DFT results

[r2SCAN+rVV10] LiYCSe (space group C2/m): formation energy from the elements = -1.24 eV per atom
[r2SCAN meta-GGA] SrCaAl4Se8 (space group P422): formation energy from the elements = -1.42 eV per atom
[DFT (PBEsol)] rhombohedral bismuth selenide (space group R-3m): formation energy from the elements = -0.38 eV per atom [expt.: formation enthalpy -140.2 kJ/mol (298 K)]
[DFT-LDA] Ta3Te2 (space group I4/mmm): formation energy from the elements = -0.26 eV per atom
[HSE06 hybrid DFT] CuInGe2P4 (space group I-4): formation energy from the elements = -0.19 eV per atom
[r2SCAN meta-GGA] NaCl-type barium oxide: formation energy from the elements = -2.76 eV per atom [expt.: formation enthalpy -548 kJ/mol, or -2.84 eV/atom (quoted experimental value)]
[r2SCAN meta-GGA] PrMg2P2 (space group P-3m1): formation energy from the elements = -1.12 eV per atom
[DFT (PBEsol)] Ag3O2 (space group Immm): formation energy from the elements = -0.02 eV per atom
[r2SCAN+rVV10] rocksaline MgWN2: formation energy from the elements = -1.14 eV per atom
[r2SCAN meta-GGA] LuHgIn2 (space group P4/mmm): formation energy from the elements = -0.40 eV per atom
[r2SCAN meta-GGA] Na23Ba6B30 (space group Pmmm): formation energy from the elements = -0.27 eV per atom
[r2SCAN+rVV10] CuZnSn3P5 (space group P1): formation energy from the elements = -0.17 eV per atom
[r2SCAN meta-GGA] AgAlH4 (space group I-4): formation energy from the elements = 0.11 eV per atom
[r2SCAN+rVV10] TlTaOI4 (space group C2): formation energy from the elements = -1.11 eV per atom
[r2SCAN meta-GGA] La3MgAlSe7 (space group P63): formation energy from the elements = -1.96 eV per atom
[r2SCAN meta-GGA] LiN (space group Immm): formation energy from the elements = -0.39 eV per atom
[r2SCAN meta-GGA] O4-lithium cobalt oxide: formation energy from the elements = -1.71 eV per atom [expt.: LiCoO2 (R-3m): formation enthalpy -679.6 kJ/mol (powder, 300 K)]
[r2SCAN meta-GGA] Mn2ThSe4 (space group I422): formation energy from the elements = -1.27 eV per atom
[r2SCAN meta-GGA] A15 Ti3Ir (space group Pm-3n): formation energy from the elements = -0.62 eV per atom
[r2SCAN+rVV10] graphite (C) (space group P63/mmc): formation energy from the elements = 0.00 eV per atom [expt.: C (diamond, Fd-3m): formation enthalpy 1.895 kJ/mol (298 K, relative to graphite)]
[r2SCAN meta-GGA] Heusler MgNi2In: formation energy from the elements = -0.18 eV per atom
[r2SCAN+rVV10] BaAg2GaAs (space group I4mm): formation energy from the elements = -0.53 eV per atom
[HSE06 hybrid DFT] Na5H5B6O14 (space group P-1): formation energy from the elements = -2.01 eV per atom
[r2SCAN meta-GGA] Li5Pt3Sb4 (space group P-43m): formation energy from the elements = -0.60 eV per atom